{"compound": "BMgRu", "space_group": "Cmcm", "method": "r2SCAN meta-GGA", "volume [Å³ per atom]": 12.9}
{"compound": "BiMg5", "space_group": "Cmmm", "method": "r2SCAN meta-GGA", "volume [Å³ per atom]": 23.6}
{"compound": "C17H14ClIO2S", "space_group": "P-1", "method": "r2SCAN+rVV10", "volume [Å³ per atom]": 10.8}
{"compound": "CuF4Sr", "space_group": "Cmc21", "method": "r2SCAN+U", "volume [Å³ per atom]": 13.6, "experiment": "CuF4Sr (I4/mcm): volume = 14.16 Å³/atom (diffraction)"}
{"compound": "AlTe8Ti4", "space_group": "F-43m", "method": "r2SCAN+rVV10", "volume [Å³ per atom]": 27.5}
{"compound": "As4Fe2HfPd2Zr2", "space_group": "Pm", "method": "r2SCAN meta-GGA", "volume [Å³ per atom]": 17.5}
{"compound": "Ag2Na3O6Sb", "space_group": "C2/m", "method": "r2SCAN meta-GGA", "volume [Å³ per atom]": 12.6}
{"compound": "Sc2SeSn", "space_group": "Pmmn", "method": "r2SCAN meta-GGA", "volume [Å³ per atom]": 22.9}
{"compound": "BaIn2Li2Sn2", "space_group": "R-3m", "method": "r2SCAN meta-GGA", "volume [Å³ per atom]": 26.8}
{"compound": "Cu3MnO16P4", "space_group": "Pm", "method": "r2SCAN+U", "volume [Å³ per atom]": 12.6}
{"compound": "BaRhZn2", "space_group": "Cmcm", "method": "r2SCAN meta-GGA", "volume [Å³ per atom]": 22.8}
{"compound": "TiNbMo2", "space_group": "Fm-3m", "method": "r2SCAN meta-GGA", "volume [Å³ per atom]": 16.2}
{"compound": "CoGeHo", "space_group": "Pnma", "method": "r2SCAN meta-GGA", "volume [Å³ per atom]": 17.3}
{"compound": "ClCuHO", "space_group": "P21/c", "method": "r2SCAN+U+rVV10", "volume [Å³ per atom]": 12.6, "experiment": "volume = 12.85 Å³/atom (diffraction)"}
{"compound": "MgFeGe2O6", "space_group": "C2/c", "method": "r2SCAN+U", "volume [Å³ per atom]": 11.2}
{"compound": "VZnZr2", "space_group": "P4/mmm", "method": "r2SCAN meta-GGA", "volume [Å³ per atom]": 19.0}
{"compound": "Sr2AuGa3Sn4", "space_group": "P-4m2", "method": "r2SCAN meta-GGA", "volume [Å³ per atom]": 26.0}
{"compound": "CdCr4MnSe8", "space_group": "F-43m", "method": "r2SCAN meta-GGA", "volume [Å³ per atom]": 22.1}
{"compound": "As2HgLi4", "space_group": "R-3m", "method": "r2SCAN meta-GGA", "volume [Å³ per atom]": 20.9}
{"compound": "BaCa10Mg2", "space_group": "Fmmm", "method": "r2SCAN meta-GGA", "volume [Å³ per atom]": 42.6}
{"compound": "NaPtTeO6", "space_group": "P-31c", "method": "r2SCAN meta-GGA", "volume [Å³ per atom]": 13.1}
{"compound": "La3Mg3Y2", "space_group": "Immm", "method": "r2SCAN meta-GGA", "volume [Å³ per atom]": 31.9}
{"compound": "B2LuRh3", "space_group": "P6/mmm", "method": "r2SCAN meta-GGA", "volume [Å³ per atom]": 12.9}
{"compound": "CrF6K3", "space_group": "Fm-3m", "method": "r2SCAN+U", "volume [Å³ per atom]": 16.6}
{"compound": "Ru5Y6Zn", "space_group": "Cmmm", "method": "r2SCAN meta-GGA", "volume [Å³ per atom]": 19.9}
{"compound": "F8HgTl2", "space_group": "C2/m", "method": "r2SCAN meta-GGA", "volume [Å³ per atom]": 15.6}
{"compound": "Li4NiO7Si2", "space_group": "P1", "method": "r2SCAN+U", "volume [Å³ per atom]": 9.9}
{"compound": "CsUOBr4", "space_group": "C2/m", "method": "r2SCAN+rVV10", "volume [Å³ per atom]": 31.9}
{"compound": "Al3Pt", "space_group": "Cmcm", "method": "r2SCAN meta-GGA", "volume [Å³ per atom]": 16.3}
{"compound": "Al4Fe5Ta", "space_group": "P4/mmm", "method": "r2SCAN meta-GGA", "volume [Å³ per atom]": 12.8}
{"compound": "MnPd3Zn2", "space_group": "Cmmm", "method": "r2SCAN meta-GGA", "volume [Å³ per atom]": 14.2}
{"compound": "As3Cr4P", "space_group": "Pmm2", "method": "r2SCAN meta-GGA", "volume [Å³ per atom]": 16.2}